GeSb4S7 (P-3m1); r²SCAN+rVV10; computed min. direct gap: 0.548 eV
Ca2HfO4 (I4/mmm); HSE06; computed min. direct gap: 5.465 eV; direction-averaged hole mass mh (harmonic mean): 1.329 mₑ
Ga2AgLiSe4 (I-4); HSE06; computed min. direct gap: 2.302 eV; G_Hill: 19.78 GPa; Hill-averaged Young's modulus: 51.86 GPa; elastic stiffness c11: 64.09 GPa; elastic stiffness c12: 34.29 GPa; elastic stiffness c13: 38.67 GPa; vs experimental value: Li0.5Ag0.5GaSe2 (alloy, I-42d): band gap 2.2 eV
C10H5F5Fe (P2_1/m), under 2 GPa pressure; SOGGA11-X; computed min. direct gap: 7.115 eV